Relaxed structures from a DFT study of Ni on Dy's site in Dy2O3 (Ia-3)

They can include metastable forms and reference structures, such as a clean host or a free molecule. Learned potentials proposed many of the starting structures, and made any amorphous part.

A periodic cell (Dy63NiO96, charge +1), relaxed in r2SCAN:
160
Lattice="-10.5989 -10.5989 0 -10.5989 0 -10.5989 0 -10.5989 -10.5989" pbc="T T T"
O -11.907 -11.856 -20.369
O -14.837 -14.381 -19.839
O -17.284 -16.953 -19.704
Dy -13.579 -15.881 -18.553
Dy -12.839 -10.629 -18.597
Dy -15.897 -13.244 -18.208
Dy -10.556 -7.97 -18.231
O -17.275 -14.848 -17.388
O -14.505 -11.639 -17.419
O -9.222 -9.558 -17.374
O -16.953 -19.705 -17.284
O -14.848 -17.388 -17.275
O -11.64 -12.099 -17.323
O -19.705 -17.285 -16.953
O -14.405 -14.526 -16.952
O -12.098 -9.233 -17.028
Dy -13.244 -18.208 -15.897
Dy -15.896 -15.896 -15.896
Dy -18.553 -13.58 -15.881
Dy -13.25 -12.909 -15.913
Dy -10.603 -10.601 -15.9
Dy -7.944 -8.293 -15.883
O -12.101 -14.535 -14.855
O -9.116 -11.969 -14.857
O -14.395 -9.231 -14.855
O -14.381 -19.839 -14.837
O -17.388 -17.274 -14.848
O -11.639 -17.419 -14.505
O -16.952 -14.405 -14.526
O -14.855 -12.102 -14.535
O -9.563 -9.109 -14.527
O -11.644 -6.8 -14.533
O -14.526 -16.952 -14.405
O -9.231 -14.855 -14.395
O -19.839 -14.838 -14.381
O -11.976 -11.645 -14.423
O -6.664 -9.554 -14.398
Dy -15.881 -18.553 -13.58
Dy -10.607 -13.251 -13.592
Dy -13.592 -10.607 -13.251
Dy -12.905 -5.313 -13.251
Dy -18.208 -15.897 -13.244
Dy -12.909 -15.913 -13.25
Dy -8.295 -10.599 -13.248
Dy -2.967 -10.642 -13.228
Dy -5.312 -13.252 -12.904
Dy -15.913 -13.25 -12.909
Dy -10.597 -7.949 -12.902
Dy -10.629 -18.597 -12.839
O -9.233 -17.028 -12.098
O -14.535 -14.855 -12.101
O -17.323 -11.64 -12.099
O -6.671 -11.635 -12.089
O -11.973 -9.555 -12.096
O -9.226 -6.34 -12.082
O -11.645 -14.423 -11.976
O -9.555 -12.097 -11.973
O -14.857 -9.116 -11.969
O -4.173 -9.099 -11.964
O -6.341 -6.8 -11.965
O -11.638 -3.824 -11.975
O -11.856 -20.369 -11.907
O -20.369 -11.907 -11.856
O -12.099 -17.323 -11.64
O -17.419 -14.505 -11.639
O -6.8 -14.533 -11.644
O -14.423 -11.976 -11.645
O -3.823 -11.975 -11.638
O -9.1 -9.224 -11.641
O -12.089 -6.671 -11.635
Dy -7.97 -18.231 -10.556
Dy -10.601 -15.9 -10.603
Dy -13.25 -13.592 -10.606
Dy -7.949 -12.902 -10.597
Dy -18.596 -12.839 -10.629
Dy -15.9 -10.603 -10.601
Dy -10.598 -10.598 -10.598
Dy -5.298 -10.595 -10.597
Dy -2.6 -8.358 -10.567
Dy -13.248 -8.295 -10.598
Dy -7.945 -7.606 -10.592
Dy -10.597 -5.299 -10.595
Dy -5.299 -5.298 -10.598
Dy -13.228 -2.967 -10.642
O -9.108 -14.527 -9.563
O -12.096 -11.973 -9.555
O -17.374 -9.222 -9.558
O -6.774 -9.222 -9.551
O -14.398 -6.664 -9.554
O -3.777 -6.69 -9.556
O -9.098 -3.875 -9.559
O -0.826 -9.292 -9.343
O -9.343 -0.827 -9.292
O -9.558 -17.374 -9.222
O -14.855 -14.395 -9.231
O -17.028 -12.098 -9.233
O -6.34 -12.082 -9.226
O -11.641 -9.101 -9.224
O -9.551 -6.775 -9.222
O -11.969 -14.857 -9.116
O -9.224 -11.641 -9.101
O -14.527 -9.563 -9.108
O -3.875 -9.559 -9.098
O -6.663 -6.342 -9.095
O -11.964 -4.172 -9.1
Dy -10.567 -2.6 -8.358
Dy -10.598 -13.248 -8.295
Dy -15.884 -7.945 -8.293
Dy -5.283 -7.946 -8.289
Dy -18.231 -10.556 -7.97
Dy -2.987 -5.299 -7.952
Dy -8.293 -15.884 -7.945
Dy -12.902 -10.597 -7.949
Dy -7.606 -10.591 -7.945
Dy -8.289 -5.283 -7.946
Dy -10.591 -7.946 -7.605
Dy -5.319 -2.644 -7.618
O -14.533 -11.644 -6.8
O -9.222 -9.551 -6.774
O -1.357 -6.359 -6.818
O -11.965 -6.341 -6.8
O -6.672 -4.246 -6.79
O -9.554 -14.398 -6.664
O -11.635 -12.089 -6.671
O -6.342 -9.095 -6.663
O -4.246 -6.79 -6.672
O -9.556 -3.777 -6.69
O -3.81 -3.921 -6.35
O -6.817 -1.357 -6.359
O -6.8 -11.965 -6.341
O -12.082 -9.226 -6.34
O -9.095 -6.663 -6.342
Dy -13.252 -12.905 -5.313
Dy -10.595 -10.597 -5.298
Dy -5.298 -10.598 -5.299
Dy -7.946 -8.289 -5.282
Dy -2.644 -7.618 -5.319
Dy -10.598 -5.299 -5.298
Dy -5.3 -5.3 -5.3
Dy 0 -5.3 -5.299
Dy -7.952 -2.988 -5.299
Dy -5.299 0 -5.3
O -9.099 -11.965 -4.173
O -6.79 -6.672 -4.246
O -1.492 -3.914 -4.244
O -9.559 -9.099 -3.875
O -6.35 -3.811 -3.921
O -4.244 -1.493 -3.914
O -11.975 -11.638 -3.823
O -6.69 -9.556 -3.777
O -3.921 -6.35 -3.81
Dy -10.642 -13.228 -2.967
Dy -5.299 -7.953 -2.987
Dy -8.359 -10.567 -2.6
Dy -7.618 -5.319 -2.644
O -3.914 -4.244 -1.493
O -6.359 -6.818 -1.357
O -9.292 -9.343 -0.827
Dy -5.299 -5.3 0
Ni 0 0 0

A periodic cell (Dy63NiO96, charge +3), relaxed in r2SCAN with forces of up to 0.14 eV/Å left:
160
Lattice="-10.5989 -10.5989 0 -10.5989 0 -10.5989 0 -10.5989 -10.5989" pbc="T T T"
O -11.997 -11.748 -20.339
O -14.847 -14.371 -19.836
O -17.295 -16.947 -19.705
Dy -12.919 -10.6 -18.561
Dy -13.596 -15.881 -18.547
Dy -15.923 -13.244 -18.204
Dy -10.563 -7.948 -18.232
O -9.224 -9.64 -17.487
O -17.295 -14.837 -17.372
O -11.652 -12.096 -17.359
O -14.537 -11.632 -17.409
O -16.934 -19.726 -17.304
O -14.855 -17.39 -17.286
O -19.714 -17.319 -16.966
O -14.419 -14.523 -16.954
O -12.094 -9.225 -17.025
Dy -13.25 -18.204 -15.901
Dy -15.903 -15.903 -15.911
Dy -10.611 -15.887 -15.904
Dy -18.55 -13.584 -15.857
Dy -13.253 -12.909 -15.923
Dy -10.603 -10.617 -15.916
Dy -7.941 -8.308 -15.893
Dy -10.594 -5.34 -15.915
O -17.403 -17.299 -14.873
O -12.107 -14.521 -14.865
O -9.118 -11.966 -14.867
O -14.412 -9.229 -14.852
O -14.377 -19.842 -14.834
O -9.565 -9.102 -14.567
O -11.648 -17.402 -14.523
O -16.956 -14.427 -14.524
O -14.848 -12.104 -14.542
O -11.656 -6.8 -14.529
O -14.536 -16.948 -14.412
O -19.845 -14.881 -14.391
O -9.238 -14.852 -14.408
O -11.974 -11.637 -14.445
O -6.67 -9.562 -14.417
Dy -15.888 -18.561 -13.597
Dy -10.608 -13.246 -13.595
Dy -18.2 -15.946 -13.268
Dy -12.915 -15.894 -13.263
Dy -13.58 -10.597 -13.261
Dy -8.302 -10.603 -13.251
Dy -3.005 -10.649 -13.225
Dy -12.921 -5.331 -13.241
Dy -10.652 -18.533 -12.855
Dy -15.866 -13.27 -12.946
Dy -5.335 -13.251 -12.897
Dy -10.596 -7.955 -12.912
O -9.246 -17.006 -12.096
O -14.52 -14.853 -12.104
O -17.329 -11.7 -12.069
O -6.686 -11.63 -12.086
O -11.973 -9.545 -12.097
O -9.232 -6.331 -12.08
O -11.651 -14.407 -11.975
O -9.565 -12.09 -11.975
O -14.852 -9.113 -11.963
O -4.21 -9.099 -11.971
O -6.344 -6.827 -11.976
O -11.619 -3.78 -11.957
O -11.933 -20.32 -11.89
O -17.346 -14.583 -11.666
O -14.417 -11.974 -11.659
O -9.106 -9.22 -11.656
O -12.129 -17.298 -11.645
O -6.809 -14.528 -11.64
O -3.851 -11.968 -11.632
O -12.086 -6.657 -11.631
O -20.289 -11.877 -11.185
Dy -10.618 -15.878 -10.594
Dy -5.312 -15.887 -10.599
Dy -13.251 -13.586 -10.594
Dy -18.322 -13.05 -10.571
Dy -7.966 -12.898 -10.591
Dy -15.857 -10.586 -10.611
Dy -10.601 -10.598 -10.596
Dy -5.335 -10.589 -10.584
Ni -0.203 -10.397 -10.581
Dy -13.234 -8.292 -10.593
Dy -2.695 -8.296 -10.577
Dy -7.951 -7.61 -10.59
Dy -5.254 -5.353 -10.608
Dy -10.591 -5.317 -10.598
Dy -13.272 -2.946 -10.641
Dy -7.983 -18.203 -10.547
O -9.422 -0.885 -9.764
O -17.377 -9.224 -9.585
O -14.402 -6.658 -9.561
O -9.12 -14.52 -9.547
O -12.103 -11.967 -9.536
O -6.805 -9.217 -9.524
O -3.79 -6.682 -9.524
O -9.089 -3.864 -9.536
O -0.913 -9.194 -9.359
O -9.57 -17.363 -9.218
O -14.876 -14.404 -9.23
O -16.985 -12.105 -9.188
O -6.36 -12.077 -9.214
O -11.641 -9.096 -9.211
O -9.557 -6.769 -9.214
O -11.98 -14.848 -9.102
O -9.237 -11.634 -9.093
O -14.524 -9.563 -9.103
O -3.919 -9.528 -9.091
O -6.666 -6.333 -9.103
O -11.976 -4.151 -9.095
Dy -10.625 -2.662 -8.356
Dy -10.603 -13.24 -8.277
Dy -15.87 -7.92 -8.316
Dy -5.317 -7.941 -8.254
Dy -8.299 -15.873 -7.942
Dy -12.89 -10.592 -7.933
Dy -7.627 -10.593 -7.927
Dy -18.101 -10.517 -7.914
Dy -8.284 -5.301 -7.929
Dy -2.989 -5.294 -7.934
Dy -10.594 -7.95 -7.59
Dy -5.281 -2.67 -7.574
O -14.513 -11.647 -6.78
O -1.361 -6.366 -6.817
O -11.972 -6.339 -6.811
O -6.673 -4.25 -6.779
O -9.231 -9.561 -6.732
O -4.252 -6.786 -6.654
O -9.577 -3.765 -6.711
O -9.558 -14.399 -6.642
O -11.617 -12.081 -6.63
O -6.359 -9.09 -6.63
O -6.831 -11.961 -6.307
O -12.067 -9.233 -6.303
O -9.096 -6.662 -6.33
O -3.796 -3.923 -6.325
O -6.789 -1.36 -6.345
Dy -13.254 -12.898 -5.307
Dy -10.6 -10.583 -5.252
Dy -5.311 -10.599 -5.288
Dy -7.959 -8.276 -5.266
Dy -2.655 -7.621 -5.309
Dy -5.305 -5.302 -5.279
Dy -7.958 -2.988 -5.295
Dy -5.277 -0.011 -5.274
O -6.788 -6.674 -4.232
O -1.477 -3.928 -4.247
O -9.093 -11.981 -3.97
O -6.36 -3.803 -3.918
O -4.243 -1.493 -3.903
O -11.971 -11.661 -3.766
O -9.546 -9.099 -3.834
O -3.922 -6.346 -3.789
O -6.703 -9.563 -3.725
Dy -10.694 -13.351 -3.04
Dy -5.295 -7.936 -2.969
Dy -8.287 -10.509 -2.567
Dy -7.628 -5.307 -2.644
O -3.908 -4.232 -1.482
O -6.374 -6.813 -1.349
O -9.406 -9.29 -0.82

A periodic cell (Dy63NiO96, charge -3), relaxed in r2SCAN:
160
Lattice="-10.5989 -10.5989 0 -10.5989 0 -10.5989 0 -10.5989 -10.5989" pbc="T T T"
O -12.357 -12.145 -19.936
Ni -10.362 -10.283 -19.868
O -14.873 -14.427 -19.825
O -17.246 -16.926 -19.674
Dy -13.584 -15.895 -18.551
Dy -12.873 -10.583 -18.567
Dy -15.863 -13.237 -18.203
Dy -10.52 -8.041 -18.224
O -17.244 -14.844 -17.383
O -14.516 -11.638 -17.36
O -16.921 -19.663 -17.248
O -14.834 -17.378 -17.246
O -11.62 -12.132 -17.172
O -9.135 -9.554 -17.21
O -19.665 -17.264 -16.927
O -14.38 -14.518 -16.934
O -12.05 -9.221 -16.88
Dy -13.227 -18.201 -15.867
Dy -15.877 -15.882 -15.88
Dy -10.597 -15.882 -15.902
Dy -18.549 -13.591 -15.906
Dy -13.239 -12.894 -15.878
Dy -10.584 -10.601 -15.883
Dy -5.317 -10.598 -15.913
Dy -7.932 -8.275 -15.85
O -14.425 -19.822 -14.88
O -14.402 -9.222 -14.851
O -17.364 -17.235 -14.822
O -12.085 -14.515 -14.835
O -9.082 -11.976 -14.816
O -11.617 -17.36 -14.528
O -16.932 -14.376 -14.515
O -14.852 -12.077 -14.504
O -9.539 -9.097 -14.466
O -11.643 -6.805 -14.525
O -14.504 -16.936 -14.38
O -19.82 -14.881 -14.434
O -9.222 -14.849 -14.41
O -11.963 -11.64 -14.351
O -6.665 -9.551 -14.382
Dy -15.887 -18.547 -13.581
Dy -10.59 -13.247 -13.578
Dy -2.988 -10.59 -13.264
Dy -12.919 -5.304 -13.264
Dy -18.199 -15.862 -13.235
Dy -12.873 -15.9 -13.227
Dy -13.59 -10.588 -13.24
Dy -8.284 -10.595 -13.229
Dy -10.557 -18.591 -12.9
Dy -5.304 -13.256 -12.923
Dy -15.893 -13.227 -12.883
Dy -10.595 -7.942 -12.895
O -12.134 -19.924 -12.354
O -19.927 -12.321 -12.167
O -9.225 -16.858 -12.052
O -14.509 -14.843 -12.089
O -6.674 -11.657 -12.091
O -17.208 -11.603 -12.093
O -11.965 -9.547 -12.084
O -9.213 -6.346 -12.104
O -11.633 -14.374 -11.953
O -9.55 -12.088 -11.954
O -14.839 -9.081 -11.972
O -4.333 -9.138 -11.978
O -6.342 -6.782 -11.968
O -11.664 -3.817 -12.003
O -3.815 -11.996 -11.676
O -12.099 -6.67 -11.653
O -12.082 -17.213 -11.61
O -17.367 -14.515 -11.628
O -6.802 -14.523 -11.645
O -14.377 -11.957 -11.627
O -9.1 -9.222 -11.618
Dy -2.6 -8.319 -10.667
Dy -7.993 -18.25 -10.586
Dy -15.886 -15.893 -10.597
Dy -10.591 -15.903 -10.574
Dy -13.243 -13.584 -10.591
Dy -18.587 -12.875 -10.61
Dy -7.942 -12.907 -10.591
Dy -15.902 -10.581 -10.587
Dy -10.595 -10.592 -10.591
Dy -5.272 -10.618 -10.597
Dy -13.245 -8.28 -10.597
Dy -7.94 -7.599 -10.596
Dy -10.596 -5.272 -10.617
Dy -13.259 -3.003 -10.6
O -12.088 -11.958 -9.556
O -6.796 -9.232 -9.564
O -14.394 -6.669 -9.551
O -3.805 -6.673 -9.572
O -9.114 -3.931 -9.57
O -9.09 -14.501 -9.533
O -17.334 -9.191 -9.538
O -9.542 -17.341 -9.193
O -14.853 -14.398 -9.226
O -16.915 -12.051 -9.219
O -6.345 -12.107 -9.218
O -11.636 -9.095 -9.229
O -1.131 -8.992 -9.23
O -9.556 -6.795 -9.238
O -11.976 -14.823 -9.08
O -9.223 -11.634 -9.1
O -3.94 -9.562 -9.112
O -14.502 -9.532 -9.096
O -6.674 -6.339 -9.104
O -11.969 -4.33 -9.131
O -9.18 -1.12 -9.054
Dy -10.594 -13.242 -8.286
Dy -5.283 -7.958 -8.318
Dy -15.887 -7.935 -8.276
Dy -10.663 -2.586 -8.313
Dy -12.91 -10.592 -7.951
Dy -7.597 -10.597 -7.95
Dy -18.257 -10.533 -7.98
Dy -8.312 -5.277 -7.965
Dy -2.983 -5.322 -7.959
Dy -8.277 -15.899 -7.946
Dy -10.598 -7.937 -7.61
Dy -5.321 -2.632 -7.621
O -14.535 -11.641 -6.811
O -9.232 -9.552 -6.831
O -1.367 -6.359 -6.809
O -11.97 -6.342 -6.788
O -6.683 -4.251 -6.81
O -9.552 -14.404 -6.678
O -11.669 -12.101 -6.692
O -6.341 -9.104 -6.688
O -4.256 -6.808 -6.683
O -9.562 -3.798 -6.684
O -6.781 -11.973 -6.353
O -12.11 -9.214 -6.364
O -9.104 -6.666 -6.355
O -3.822 -3.942 -6.361
O -6.811 -1.362 -6.352
Dy -13.263 -12.922 -5.313
Dy -10.615 -10.603 -5.305
Dy -5.293 -10.595 -5.3
Dy -7.961 -8.307 -5.306
Dy -2.634 -7.613 -5.314
Dy -5.314 -5.311 -5.315
Dy -0.002 -5.321 -5.325
Dy -7.96 -2.983 -5.319
O -9.141 -11.982 -4.37
O -6.813 -6.679 -4.26
O -1.525 -3.966 -4.296
O -9.587 -9.111 -4.003
O -4.287 -1.523 -3.968
O -6.354 -3.814 -3.944
O -11.995 -11.669 -3.835
O -6.673 -9.565 -3.84
O -3.945 -6.356 -3.819
Dy -10.587 -13.252 -3.013
Dy -5.331 -7.961 -2.992
Dy -8.308 -10.636 -2.632
Dy -7.616 -5.308 -2.637
O -3.962 -4.286 -1.528
O -6.345 -6.793 -1.37
O -8.879 -9.078 -1.299
Dy -5.315 -5.314 -0.003

A periodic cell (Dy63NiO96, charge -2, atomic moments summing to 1 μB), relaxed in r2SCAN:
160
Lattice="-10.5989 -10.5989 0 -10.5989 0 -10.5989 0 -10.5989 -10.5989" pbc="T T T"
Ni -20.663 -20.589 -20.593
O -12.313 -12.123 -19.953
O -14.876 -14.426 -19.826
O -17.265 -16.942 -19.682
Dy -13.583 -15.893 -18.551
Dy -12.9 -10.602 -18.575
Dy -15.874 -13.239 -18.204
Dy -10.562 -7.983 -18.228
O -17.252 -14.843 -17.384
O -14.522 -11.63 -17.37
O -16.941 -19.681 -17.265
O -14.841 -17.381 -17.251
O -9.203 -9.554 -17.332
O -11.603 -12.083 -17.226
O -19.685 -17.266 -16.941
O -14.384 -14.515 -16.938
O -12.064 -9.216 -16.924
Dy -13.238 -18.202 -15.871
Dy -15.884 -15.883 -15.884
Dy -10.601 -15.884 -15.903
Dy -18.553 -13.586 -15.898
Dy -13.231 -12.887 -15.898
Dy -15.905 -10.602 -15.883
Dy -10.591 -10.587 -15.888
Dy -7.942 -8.281 -15.887
O -14.43 -19.825 -14.877
O -14.403 -9.228 -14.852
O -17.384 -17.25 -14.844
O -12.091 -14.513 -14.844
O -9.091 -11.969 -14.833
O -11.626 -17.373 -14.518
O -16.938 -14.382 -14.517
O -14.842 -12.091 -14.514
O -9.539 -9.091 -14.501
O -11.646 -6.808 -14.531
O -14.515 -16.937 -14.384
O -19.827 -14.879 -14.432
O -9.229 -14.852 -14.4
O -11.963 -11.635 -14.38
O -6.675 -9.552 -14.4
Dy -15.898 -18.55 -13.588
Dy -10.594 -13.242 -13.586
Dy -2.999 -10.595 -13.257
Dy -12.921 -5.306 -13.258
Dy -18.204 -15.869 -13.239
Dy -12.886 -15.898 -13.232
Dy -13.585 -10.592 -13.243
Dy -8.286 -10.594 -13.239
Dy -10.603 -18.586 -12.885
Dy -5.309 -13.259 -12.918
Dy -15.894 -13.233 -12.888
Dy -10.594 -7.941 -12.903
O -12.137 -19.952 -12.311
O -9.217 -16.934 -12.06
O -14.511 -14.844 -12.091
O -19.94 -12.335 -12.15
O -6.678 -11.653 -12.094
O -17.217 -11.603 -12.088
O -11.961 -9.55 -12.089
O -9.217 -6.344 -12.101
O -11.633 -14.38 -11.963
O -9.554 -12.088 -11.961
O -14.831 -9.088 -11.97
O -4.329 -9.124 -11.968
O -6.348 -6.785 -11.974
O -11.67 -3.818 -11.994
O -3.825 -11.991 -11.666
O -12.093 -6.673 -11.652
O -12.087 -17.224 -11.602
O -17.366 -14.521 -11.632
O -6.81 -14.532 -11.644
O -14.376 -11.963 -11.636
O -9.098 -9.221 -11.632
Dy -7.987 -18.24 -10.562
Dy -15.887 -15.901 -10.602
Dy -10.588 -15.89 -10.59
Dy -13.242 -13.587 -10.593
Dy -18.576 -12.884 -10.608
Dy -7.945 -12.903 -10.594
Dy -15.885 -10.59 -10.588
Dy -10.594 -10.592 -10.593
Dy -5.287 -10.612 -10.599
Dy -13.238 -8.282 -10.595
Dy -2.604 -8.337 -10.644
Dy -7.944 -7.598 -10.596
Dy -10.598 -5.276 -10.614
Dy -13.257 -2.992 -10.594
O -12.089 -11.961 -9.552
O -6.801 -9.229 -9.551
O -14.398 -6.67 -9.552
O -3.801 -6.682 -9.566
O -9.111 -3.919 -9.559
O -9.093 -14.501 -9.539
O -17.329 -9.201 -9.55
O -9.553 -17.333 -9.201
O -14.852 -14.401 -9.229
O -16.919 -12.059 -9.217
O -6.35 -12.101 -9.217
O -11.631 -9.097 -9.223
O -1.055 -9.085 -9.227
O -9.555 -6.792 -9.231
O -11.97 -14.834 -9.09
O -9.225 -11.632 -9.097
O -3.933 -9.56 -9.111
O -14.498 -9.536 -9.092
O -6.673 -6.339 -9.103
O -11.965 -4.314 -9.124
O -9.222 -1.026 -9.125
Dy -10.596 -13.239 -8.284
Dy -5.29 -7.955 -8.307
Dy -15.885 -7.941 -8.28
Dy -10.636 -2.581 -8.349
Dy -18.234 -10.562 -7.993
Dy -8.311 -5.281 -7.957
Dy -2.989 -5.315 -7.962
Dy -8.282 -15.887 -7.944
Dy -12.903 -10.593 -7.943
Dy -7.604 -10.595 -7.94
Dy -10.595 -7.94 -7.601
Dy -5.315 -2.641 -7.618
O -14.532 -11.644 -6.808
O -9.232 -9.551 -6.795
O -1.368 -6.357 -6.813
O -11.972 -6.345 -6.785
O -6.683 -4.252 -6.803
O -9.554 -14.401 -6.675
O -11.654 -12.093 -6.676
O -6.343 -9.103 -6.668
O -4.256 -6.803 -6.681
O -9.568 -3.792 -6.684
O -3.819 -3.939 -6.359
O -6.817 -1.365 -6.361
O -6.786 -11.973 -6.347
O -12.103 -9.215 -6.348
O -9.103 -6.668 -6.341
Dy -13.262 -12.918 -5.308
Dy -10.615 -10.598 -5.281
Dy -7.958 -8.309 -5.282
Dy -2.644 -7.616 -5.313
Dy -5.311 -5.309 -5.309
Dy -0.006 -5.312 -5.315
Dy -7.962 -2.986 -5.315
Dy -5.317 -0.003 -5.313
O -9.129 -11.969 -4.332
O -6.806 -6.682 -4.252
O -1.527 -3.964 -4.29
O -4.29 -1.524 -3.963
O -9.559 -9.114 -3.919
O -6.36 -3.818 -3.938
O -11.997 -11.666 -3.822
O -6.684 -9.567 -3.797
O -3.941 -6.358 -3.817
Dy -10.597 -13.26 -3.003
Dy -5.316 -7.962 -2.986
Dy -8.34 -10.648 -2.59
Dy -7.619 -5.315 -2.64
O -3.964 -4.286 -1.522
O -6.359 -6.815 -1.365
O -9.085 -9.254 -1.023
Dy -5.312 -5.314 -0.003

A periodic cell (Dy63NiO96, atomic moments summing to 1 μB), relaxed in r2SCAN:
160
Lattice="-10.5989 -10.5989 0 -10.5989 0 -10.5989 0 -10.5989 -10.5989" pbc="T T T"
O -11.909 -11.875 -20.346
O -14.838 -14.374 -19.84
O -17.288 -16.949 -19.706
Dy -13.584 -15.874 -18.554
Dy -12.83 -10.63 -18.629
Dy -10.564 -7.975 -18.251
Dy -15.9 -13.24 -18.21
O -17.279 -14.84 -17.386
O -14.509 -11.633 -17.427
O -9.216 -9.541 -17.384
O -16.936 -19.691 -17.266
O -14.851 -17.376 -17.275
O -11.643 -12.099 -17.32
O -19.711 -17.279 -16.958
O -12.093 -9.234 -17.031
O -14.41 -14.518 -16.949
Dy -13.254 -18.201 -15.898
Dy -15.905 -15.892 -15.898
Dy -18.557 -13.575 -15.872
Dy -13.251 -12.896 -15.922
Dy -10.597 -10.6 -15.922
Dy -7.945 -8.286 -15.896
O -14.402 -19.825 -14.852
O -12.1 -14.52 -14.864
O -9.108 -11.971 -14.866
O -14.396 -9.231 -14.859
O -17.401 -17.261 -14.848
O -11.653 -17.397 -14.518
O -16.954 -14.398 -14.52
O -14.857 -12.101 -14.532
O -9.562 -9.109 -14.533
O -11.644 -6.805 -14.537
O -14.531 -16.939 -14.404
O -9.228 -14.858 -14.393
O -19.844 -14.832 -14.377
O -11.974 -11.636 -14.427
O -6.675 -9.551 -14.401
Dy -15.899 -18.546 -13.589
Dy -10.604 -13.244 -13.603
Dy -12.912 -15.895 -13.253
Dy -13.593 -10.604 -13.253
Dy -8.296 -10.602 -13.254
Dy -12.905 -5.312 -13.252
Dy -18.215 -15.889 -13.237
Dy -2.984 -10.606 -13.238
Dy -10.651 -18.583 -12.863
Dy -5.301 -13.257 -12.91
Dy -15.925 -13.24 -12.898
Dy -10.598 -7.954 -12.907
O -11.997 -20.168 -12.11
O -9.225 -16.998 -12.085
O -14.537 -14.845 -12.102
O -17.324 -11.63 -12.082
O -6.674 -11.647 -12.098
O -11.972 -9.559 -12.095
O -9.231 -6.348 -12.088
O -11.646 -14.4 -11.979
O -9.559 -12.096 -11.976
O -14.846 -9.107 -11.971
O -4.256 -9.102 -11.967
O -6.349 -6.79 -11.971
O -11.641 -3.828 -11.973
O -20.335 -11.933 -11.84
O -12.107 -17.269 -11.634
O -17.413 -14.509 -11.635
O -6.799 -14.535 -11.644
O -14.417 -11.973 -11.648
O -3.818 -11.975 -11.64
O -9.099 -9.227 -11.644
O -12.092 -6.678 -11.643
Dy -7.985 -18.24 -10.565
Dy -10.598 -15.893 -10.609
Dy -13.253 -13.592 -10.602
Dy -7.951 -12.904 -10.601
Dy -18.594 -12.844 -10.58
Dy -15.897 -10.596 -10.595
Dy -10.599 -10.599 -10.599
Dy -5.3 -10.602 -10.602
Dy -2.603 -8.354 -10.619
Dy -13.246 -8.293 -10.596
Dy -7.945 -7.606 -10.595
Dy -10.599 -5.304 -10.588
Dy -5.298 -5.3 -10.6
Dy -13.213 -2.958 -10.632
Ni -10.595 -0.002 -10.597
O -9.105 -14.519 -9.554
O -12.099 -11.97 -9.554
O -17.38 -9.223 -9.558
O -14.398 -6.662 -9.553
O -3.784 -6.689 -9.563
O -9.09 -3.927 -9.563
O -6.781 -9.225 -9.549
O -0.864 -9.263 -9.356
O -9.556 -17.37 -9.224
O -14.849 -14.408 -9.228
O -16.945 -12.097 -9.231
O -6.352 -12.091 -9.226
O -11.638 -9.102 -9.221
O -9.551 -6.797 -9.218
O -11.966 -14.849 -9.11
O -9.226 -11.638 -9.102
O -14.524 -9.551 -9.1
O -3.873 -9.568 -9.116
O -6.66 -6.353 -9.096
O -11.972 -4.2 -9.112
O -9.206 -1.02 -9.098
Dy -10.6 -13.244 -8.29
Dy -5.271 -7.958 -8.3
Dy -15.897 -7.941 -8.288
Dy -10.547 -2.613 -8.337
Dy -18.216 -10.591 -7.961
Dy -2.982 -5.309 -7.961
Dy -8.293 -15.886 -7.944
Dy -12.902 -10.596 -7.944
Dy -7.604 -10.593 -7.944
Dy -8.285 -5.302 -7.946
Dy -10.594 -7.953 -7.594
Dy -5.3 -2.653 -7.61
O -14.524 -11.647 -6.798
O -9.223 -9.561 -6.77
O -1.354 -6.365 -6.82
O -11.968 -6.34 -6.804
O -6.666 -4.259 -6.793
O -9.554 -14.393 -6.659
O -11.636 -12.088 -6.665
O -6.34 -9.096 -6.666
O -4.244 -6.8 -6.677
O -9.544 -3.799 -6.681
O -6.802 -11.966 -6.337
O -12.089 -9.227 -6.332
O -9.097 -6.677 -6.335
O -3.797 -3.936 -6.35
O -6.798 -1.373 -6.349
Dy -13.254 -12.911 -5.301
Dy -10.601 -10.597 -5.276
Dy -5.299 -10.598 -5.299
Dy -7.946 -8.301 -5.276
Dy -2.64 -7.623 -5.325
Dy -10.598 -5.299 -5.3
Dy -5.293 -5.306 -5.299
Dy -0.001 -5.299 -5.298
Dy -7.944 -2.997 -5.299
Dy -5.301 0 -5.3
O -9.105 -11.963 -4.165
O -6.787 -6.68 -4.248
O -1.488 -3.917 -4.238
O -9.553 -9.098 -3.878
O -6.346 -3.822 -3.922
O -4.264 -1.507 -3.934
O -11.982 -11.657 -3.814
O -6.688 -9.563 -3.769
O -3.918 -6.357 -3.811
Dy -5.297 -7.957 -2.987
Dy -10.635 -13.223 -2.946
Dy -8.367 -10.567 -2.57
Dy -7.613 -5.323 -2.643
O -3.91 -4.249 -1.491
O -6.359 -6.824 -1.356
O -9.29 -9.325 -0.851
Dy -5.299 -5.299 0.001
